Simulation summary

Formula	Space group	Case	expt.	Method	Cell volume per atom [Å3/atom]
Pt₂PdNiGe₄	Pm	pressurized to 4.5 GPa	-	PET-OMat-S (machine-learned potential)	15.6
HfZrCN	Pm	-1% uniaxial strain along [010]	-	PET-OMat-S (machine-learned potential)	12.3
HfZrTiN₃	P3m1	(0001) biaxial strain, ε = -1.6%	-	LDA	10.5
Cd2LiGe	F-43m	-	-	PBE	20.0
Ca₂CdSnCl₈	P4mm	pressurized to 4.5 GPa	-	LDA	23.0
K₂ZnZrO₄	F4̄3m	pressurized to 3 GPa	-	PBEsol	21.1
Sn₃CGe₂	I4̄m2	under uniaxial strain of +4.5% in the [110] direction	-	PBE	25.5
Ga3Al3As5Sb	Cm	-	-	GFN1-xTB (tight binding)	23.5
epsilon-Fe2N-type W₂C	-	(0001) biaxial strain, ε = -0.75%	-	PET-OMAD-S (machine-learned potential)	12.3
In₃GaSe₄	P3m1	(101̄0) biaxial strain, ε = -1%	-	MACE-MPA-0+D3(BJ) (machine-learned potential)	28.4
PbSeO₄	C2/c	-	PbSeO4 (Pnma): volume = 14.37 Å³/atom (diffraction)	SevenNet-l3i5 (machine-learned potential)	16.6
YGa₄N₅	C2/m	-	-	MACE-MPA-0 (machine-learned potential)	11.1
MnP-type PtSi	-	pressurized to 3 GPa	PtSi (Pnma) at ambient pressure: volume = 14.95 Å³/atom (diffraction)	PBEsol	14.7
GeSi₉	Cm	pressurized to 6 GPa	-	PBEsol	19.2
HfNbCN	P3m1	-	-	r2SCAN	11.8
HfTiN₂	P4/mmm	(100) biaxial strain, ε = +0.5%	-	PBEsol	10.5
InGa₂AlO₆	R3	(0001) biaxial strain, ε = -1.5%	-	PBEsol	10.0
rutile-type PdF₂	-	-	volume = 13.64 Å³/atom (diffraction)	PBEsol	13.4
NbMoSSe₃	P3m1	-	-	GFN1-xTB (tight binding)	18.2
Cs2LiBiCl6	Fm-3m	at 4 GPa	-	PBE	26.9
monoclinic NaOH	P2₁/m	-	volume = 10.98 Å³/atom (diffraction)	PET-OMat-S (machine-learned potential)	11.3
SrFe₂PbO₆	P4/mmm	pressurized to 8 GPa	-	LDA	10.2
HFeSe₂	Pnnm	(100) biaxial strain, ε = +3%	-	MACE-MPA-0 (machine-learned potential)	15.0
TiO₂	P6₄22	(0001) biaxial strain, ε = -1%	unstrained TiO2 (P42/mnm): volume = 10.38 Å³/atom (diffraction)	Buckingham (force field)	21.3